First-principles data

β-K2SO4-type cesium tetrachlorozincate was studied in hybrid DFT (HSE06), where its theoretical minimum direct band gap equals 6.17 eV.

Within hybrid DFT (HSE06), rhombohedral PbSnSe$_2$ (space group R-3m, #166) is found to have a theoretical minimum direct band gap of 0.13 eV.

Within DFT (r2SCAN), monoclinic HgV$_2$O$_6$ (mercury(II) metavanadate) (space group C2/m, #12) is found to have a theoretical minimum direct band gap of 2.80 eV.

Within hybrid DFT (HSE06), orthorhombic CrSeBr (chromium selenide bromide) (space group Pmmn, #59) is found to have a theoretical minimum direct band gap of 1.15 eV.

Within hybrid DFT (HSE06), tetragonal BaMg$_2$Sb$_2$ (space group I4/mmm, #139) is found to have a theoretical minimum direct band gap of 1.20 eV.

Within hybrid DFT (HSE06), orthorhombic K$_2$TiO$_3$ (potassium metatitanate) (space group Cmc2$_1$, #36) is found to have a theoretical minimum direct band gap of 5.57 eV.

orthorhombic CaPbI$_4$ (space group Pmma, #51) was studied in hybrid DFT (HSE06), where its theoretical minimum direct band gap equals 2.44 eV.

orthorhombic KVO$_3$ (potassium metavanadate) (space group Pbcm, #57) was studied in hybrid DFT (HSE06), where its theoretical minimum direct band gap equals 4.66 eV. When KVO3 (Pbcm) is measured, the band gap is 3.1 eV (powder, 295 K, diffuse reflectance).

orthorhombic AlNbO$_4$ (aluminum niobate) (space group Pbcn, #60) was studied in hybrid DFT (HSE06), where its theoretical minimum direct band gap equals 4.36 eV.

rhombohedral CaSnS$_2$ (space group R-3m, #166) was studied in vdW-DF3-opt2, where its theoretical minimum direct band gap equals 1.24 eV.

Within r²SCAN+rVV10, ReGaSi (space group Cmcm) is found to have a theoretical minimum direct band gap of 0.57 eV.

BaSnF4 (space group P4/nmm) was studied in hybrid DFT (HSE06), where its theoretical minimum direct band gap equals 4.51 eV.

orthorhombic ZnGaSnP$_3$ (space group C222$_1$, #20) was studied in hybrid DFT (HSE06), where its theoretical minimum direct band gap equals 1.89 eV, its density equals 4.37 g/cm^3 and its formation energy ΔE$_{cp}$ relative to the most competing phases equals 6 meV atom⁻¹.

Within hybrid DFT (HSE06), cubic AlVO$_4$ (aluminum vanadate) (space group Fd-3m, #227) is found to have a theoretical minimum direct band gap of 4.52 eV.

monoclinic ordered Sn$_{0.5}$Ge$_{0.5}$Te (space group P2$_1$/m, #11) was studied in hybrid DFT (HSE06), where its theoretical minimum direct band gap equals 0.77 eV.

Within DFT (r2SCAN), cubic LiPdH (space group P2$_1$3, #198) is found to have a theoretical minimum direct band gap of 1.09 eV.

Within r²SCAN+rVV10, K2SiO3 (space group Cmcm) is found to have a theoretical minimum direct band gap of 4.60 eV.

ScPS4 (space group P-1) was studied in hybrid DFT (HSE06), where its theoretical minimum direct band gap equals 2.92 eV.

trigonal TbAlGeTe (space group P3m1, #156) was studied in hybrid DFT (HSE06) (remark: 4f levels left out), where its theoretical minimum direct band gap equals 1.33 eV.

monoclinic HgIn$_2$Se$_4$ (mercury indium selenide) (space group C2/m, #12) was studied in HSE06+D3, where its theoretical minimum direct band gap equals 1.00 eV and its density equals 6.53 g/cm^3. As measured, HgIn2Se4 (I-4) has a band gap of 1.45 eV. As measured, HgIn2Se4 (defect chalcopyrite, I-4) has a density of 6.3 g/cm³.

Within r²SCAN+rVV10, orthorhombic K$_2$AgAuI$_4$ (space group Fmm2, #42) is found to have a theoretical minimum direct band gap of 2.88 eV.

PdLi2I6 (space group C2/m) was studied in hybrid DFT (HSE06), where its theoretical minimum direct band gap equals 1.71 eV.

Zn4TiSnO8 (space group Pmc21) was studied in hybrid DFT (HSE06), where its theoretical minimum direct band gap equals 3.38 eV and its theoretical energy gap including spin-orbit interaction equals 3.37 eV.

rhombohedral Rb$_3$Pb$_3$BiO$_6$ (space group R3, #146) was studied in hybrid DFT (HSE06), where its theoretical minimum direct band gap equals 2.87 eV.

tetragonal Li$_2$HgI$_4$ (space group P-4m2, #115) was studied in hybrid DFT (HSE06), where its theoretical minimum direct band gap equals 2.73 eV, its density equals 4.13 g/cm^3 and its formation energy ΔE$_{cp}$ relative to the most competing phases equals 23 meV atom⁻¹.

Within r²SCAN+rVV10, orthorhombic ordered ZrI$_{1.5}$Cl$_{0.5}$ (space group Pmn2$_1$, #31) is found to have a theoretical minimum direct band gap of 0.54 eV.

monoclinic NaAu(SO$_4$)$_2$ (space group P2$_1$/c, #14) was studied in hybrid DFT (HSE06), where its theoretical minimum direct band gap equals 3.53 eV and its theoretical energy gap including spin-orbit interaction equals 3.58 eV.

orthorhombic MgCdPtO$_4$ (space group Imma, #74) was studied in hybrid DFT (HSE06), where its theoretical minimum direct band gap equals 2.67 eV.

monoclinic H$_2$OF$_3$ (space group P2, #3) was studied in r²SCAN+rVV10, where its theoretical minimum direct band gap equals 3.66 eV.

Within hybrid DFT (HSE06), orthorhombic KBeF$_3$ (potassium trifluoroberyllate) (space group Pnma, #62) is found to have a theoretical minimum direct band gap of 9.33 eV.

Within hybrid DFT (HSE06), monoclinic Lu$_2$GeS$_4$ (space group C2/m, #12) is found to have a theoretical minimum direct band gap of 2.39 eV.

monoclinic Mg$_6$Al$_6$As$_8$S$_{15}$ (space group P2/m, #10) was studied in hybrid DFT (HSE06), where its theoretical minimum direct band gap equals 1.49 eV.